| compound | symmetry | functional | atomic volume [Å^3/atom] | observed |
|---|---|---|---|---|
| Sr2ZnGe2OS6 | P-421m | r2SCAN | 23.1 | volume 22.92 Å³/atom (293 K, diffraction) |
| Mg2ScSbO6 | R3 | r2SCAN | 11.0 | - |